Simulation summary

Al2Ga2As3Sb (space group No. 38) by PBEsol => E_f -0.28 eV per atom
Na2SeS (space group No. 186) by r2SCAN => E_f -1.00 eV per atom
Cs2Se (space group No. 43) by HSE06 => theoretical lowest direct band-gap energy E_dir 2.926 eV
NaGeP (space group No. 156) by HSE06 => theoretical band gap Eg 1.15 eV
orthorhombic WP2, biaxially strained by -2% in the (001) plane by HSE06 => average volume per atom 14.2 Å^3/atom; vs experiment: unstrained WP2 (Cmc21): volume 14.64 Å³/atom (diffraction)
rock-salt MgO, [001]–[110] shear strain: +1.5% by r2SCAN (remark: without LO-TO splitting) => highest Γ-point phonon frequency 399 cm-1; vs experiment: unstrained MgO (rocksalt, Fm-3m): highest zone-centre phonon 396 cm⁻¹ (single crystal, 300 K, infrared spectroscopic ellipsometry)
MoWAl4 (space group Cmmm) by PBEsol+DMFT => largest paramagnetic-state d-shell local moment at long times 0.254 μ_B, max. d-shell μ_inst 1.786 μ_B, mass enhancement factor 1.078
Zn5S4Se (space group No. 160) by HISS => theoretical band gap Eg 3.22 eV
MgTiF6 (space group No. 225) by AM05 => min. optical phonon freq. at Γ (imag. as negative) 18.38 cm-1, mean clamped-ion dielectric constant 2.215, orientationally averaged refractive index in the long-wavelength limit 1.488, birefringence Δn (ne − no) 0.000
GaCu3 (space group No. 221) by PBEsol => E_f -0.12 eV per atom
Sc2In2AlN5 (space group No. 166), at 3 GPa by PBEsol => theoretical band gap Eg 1.32 eV
Co2PdAl3 (space group No. 123) by MACE-MPA-0 (machine-learned potential) (remark: without LO-TO splitting) => highest Γ-point phonon frequency 347 cm-1